ordered Zr0.5Ti0.5O2 (Cmmm) by HSE06 -> theoretical Eg^dir 3.919 eV; vs measured: Zr0.5Ti0.5O2 (alloy, Pbcn): band gap = 3.65 eV (diffuse reflectance at room temperature)
zincblende ScN by r2SCANh -> theoretical Eg^dir 3.546 eV; vs measured: ScN (rock-salt, Fm-3m): smallest direct gap = 2.1 eV
La2O2Se (P-3m1) by GGA-PBEsol -> theoretical Eg^dir 2.504 eV
cubic SrTiO3 (Pm-3m) by HSE03 -> theoretical Eg^dir 3.482 eV; vs measured: smallest direct gap = 3.75 eV (perovskite, ellipsometry)
InSb (F-43m), on the lattice of GaSb by GGA-PBE -> theoretical Eg^dir 0.542 eV; vs measured: unstrained InSb (sphalerite, F-43m): band gap = 0.18 eV (at Γ)
ordered W0.5Mo0.5S2 (P-6m2), +4.5% equibiaxial strain in (0001) by LDA (remark: doubtful: the gap is so narrow that the bands may be crossed or inverted) -> theoretical Eg^dir 1.155 eV; vs measured: unstrained W0.5Mo0.5S2 (alloy, P63/mmc): smallest direct gap = 1.86 eV (300 K, A exciton transition energy, exciton binding not added)
ordered Ba0.5Ca0.5F2 (P4/mmm), biaxially strained by +3% in the (001) plane, cell otherwise fixed by HSE06@PBE -> theoretical Eg^dir 8.415 eV
WSSe (P-6m2), -3% equibiaxial strain in (0001) by LDA+SOC -> theoretical Eg^dir 1.131 eV; vs measured: WSSe (alloy, P63/mmc): optical gap = 1.77 eV (1 layer, micro-photoluminescence peak)
BaPbTi2O6 (Amm2), P = 6 GPa by HSE06 -> theoretical Eg^dir 3.405 eV
ordered Hf0.25Zr0.75S2 (P-42m) by HSE06@PBE -> theoretical Eg^dir 2.080 eV
Ba2TiSnO6 (P4/mmm) by HSE06 -> theoretical Eg^dir 3.509 eV
1T-SnSe2 by HSE06 -> theoretical Eg^dir 1.562 eV; vs measured: smallest direct gap = 1.62 eV (optical measurement)